DFT results

compound; space group; system; functional; remark; result; experimental value
NiAs-type MoN; P63/mmc; +4.5% shear strain between [0001] and [11-20]; DFT (r2SCAN); -; "density of states within about 0.2 eV of the Fermi energy 0.450 states/eV per atom; avg. Fermi velocity vF 7.082 10⁵ m/s"; -
SnCSi6; P-42m; +1.5% uniaxial strain along [001]; SevenNet-l3i5 (machine-learned potential); -; mean atomic volume 19.1 Å3/atom; -
NiFePBr; -; sheet, uniaxial strain εyy = +1.6%, y in-plane and ⊥ shortest lattice vector; DFT (PBEsol); -; "cell parameter a 3.457 Å; b-axis lattice constant 3.768 Å; mean nearest-neighbour (NN) spacing 2.199 Å; thickness between the outermost atoms 2.746 Å; shortest Fe nearest-neighbour distance 2.146 Å; maximum first-shell Fe–neighbour separation r_max 2.573 Å"; -
hexagonal ordered W₀.₅Mo₀.₅Te₂; #187; -; rev-vdW-DF2; -; lowest q = 0 optical phonon frequency ν_opt (minus sign if imaginary) 23.68 cm-1; -
4H-SiC; P63mc; started as P63mc; DFT (PBE); -; energy relative to the R3m phase -0.28 meV/atom; -
α-FeSO4; Cmcm; -; MACE-MPA-0 (machine-learned potential); -; mean atomic volume 12.3 Å3/atom; FeSO4 (Pnma): volume 11.81 Å³/atom (293 K, diffraction)
tetragonal RuCo₂; #140; -; DFT (r2SCAN); -; net magnetization 1.40 Bohr magnetons per atom; -
beta-trisilicon tetranitride; -; (0001) in-plane biaxial strain of +1.5%; HSE06@PBE; -; calculated band gap 5.76 eV; unstrained Si3N4 (amorphous): band gap 5.0 eV (approximate value)
trigonal InAl₂P₂Sb; #156; -; r2SCAN+D3(BJ)-ATM; -; "reciprocal of the direction-averaged inverse hole effective mass 0.251 m0; G_VRH 37.42 GPa; Young's modulus (Voigt–Reuss–Hill average) 95.40 GPa; elastic tensor component C11 127.0 GPa; elastic tensor component C12 44.46 GPa"; -
scheelite-type hafnium(IV) silicate; #88; -; HSE06@PBE; -; calculated band gap 6.86 eV; HfSiO4 (amorphous): band gap 6.0 eV
BiInSe2Te; R3m; -; SevenNet-l3i5+D3(BJ) (machine-learned potential); -; bulk modulus B0 45 GPa; -
monoclinic CdAlS₂Cl; #10; -; DFT (LDA); -; calculated band gap 1.23 eV; -
VCoSi; Pnma; -; DFT (PBEsol); -; mean atomic volume 11.7 Å3/atom; volume 12.23 Å³/atom (293 K, diffraction)
2H delafossite copper indium oxide; -; (0001) in-plane biaxial strain of -2.4%; MACE-MPA-0 (machine-learned potential); without LO-TO splitting; highest phonon wavenumber at q = 0 (without LO–TO splitting) 645 cm-1; unstrained CuInO2 (3-layer polytype, R-3m): highest zone-centre phonon 678 cm⁻¹ (powder, Raman)
HfW3Mo2N6; C2/m; at 4 GPa; SevenNet-l3i5 (machine-learned potential); -; mean atomic volume 10.4 Å3/atom; -
cubic ordered Sn₀.₂₅Si₀.₇₅C; #215; +1.6% strain applied along the [111] axis; DFT (LDA); -; "lowest q = 0 optical phonon frequency ν_opt (minus sign if imaginary) 221.2 cm-1; mean high-frequency relative permittivity 7.886; mean long-wavelength refractive index 2.808"; -
tetragonal YIn₇N₈; #123; -; DFT (LDA); doubtful; density of states within about 0.4 eV of the Fermi energy 0.033 states/eV per atom; -
cubic SrTl; #221; (001) in-plane biaxial strain of -1.2%; DFT (PBEsol); -; "density 7.552 g/cm3; mean nearest-neighbour (NN) spacing 3.468 Å; shortest Tl nearest-neighbour distance 3.468 Å; maximum first-shell Tl–neighbour separation r_max 3.468 Å; out-of-plane strain normal to (001) 0.943 %"; -
hexagonal Ca₅As₃H; #193; under biaxial strain of +2% in the (0001) plane, other dimensions fixed; DFT (PBEsol); -; "reciprocal of the direction-averaged inverse hole effective mass 0.191 m0; strain-induced change in total energy 8.121 meV/atom; mean in-plane stress (negative in compression) 2.898 GPa"; -
NbNiP; Pnma; -; DFT (PBE); -; net magnetization 0.00 Bohr magnetons per atom; -
GaAlP2; P-4m2; at 1.5 GPa; DFT (r2SCAN); without LO-TO splitting; highest phonon wavenumber at q = 0 (without LO–TO splitting) 448 cm-1; -
hexagonal LiPd; #187; (101̄0) in-plane biaxial strain of -1.5%; PET-OMAD-S (machine-learned potential); without LO-TO splitting; highest phonon wavenumber at q = 0 (without LO–TO splitting) 431 cm-1; -
Al4P3N; P-43m; -; PBE+D3; -; bulk modulus B0 103 GPa; -
WTe2; -; sheet; LAK; without LO-TO splitting; highest phonon wavenumber at q = 0 (without LO–TO splitting) 241 cm-1; -
HfPtSe₃Te; -; sheet, in-plane strain: +0.8%, biaxial; DFT (PBEsol); -; "strain-induced change in total energy 0.932 meV/atom; average in-plane stress (tensile positive) 0.563 N/m"; -
rhombohedral lanthanum gallium oxide; -; (0001) in-plane biaxial strain of +2.4%; DFT (PBE); -; "cell parameter a 5.735 Å; lattice parameter c 13.27 Å; density 6.766 g/cm3; mean nearest-neighbour (NN) spacing 2.117 Å; shortest O nearest-neighbour distance 2.037 Å; maximum first-shell O–neighbour separation r_max 2.037 Å"; "unstrained LaGaO3 (high-temperature, LaAlO3 type, R-3c): a = 5.579, c = 13.54 Å (high-temperature phase, hexagonal axes); unstrained LaGaO3 (perovskite, Pnma): density 7.208 g/cm³ (from unit-cell volume)"
monoclinic CuGaSiO₄; #9; (001) in-plane biaxial strain of +1.5%; optB88-vdW; -; reciprocal of the direction-averaged inverse hole effective mass 3.064 m0; -
monoclinic ordered W₀.₂₅Mo₀.₇₅O₃; #6; +2% strain applied along the [100] axis; rVV10; -; mean atomic volume 13.0 Å3/atom; -
rhombohedral PbSnSeTe; #160; -; DFT (PBE); without LO-TO splitting; highest phonon wavenumber at q = 0 (without LO–TO splitting) 122 cm-1; -
orthorhombic ordered Sn₀.₂Ge₀.₁Si₀.₇; #44; -; MS2; -; E_f 0.13 eV/atom; -
Mg2CdZn3O6; R3; -; DFT (PBEsol); -; mean atomic volume 12.4 Å3/atom; -
monoclinic Fe₃CoNi₈; #10; [001] axis strained by +2.25%, remaining dimensions unchanged; MACE-MPA-0 (machine-learned potential); -; "strain-induced change in total energy 5.559 meV/atom; uniaxial normal stress (compression negative) 6.840 GPa"; -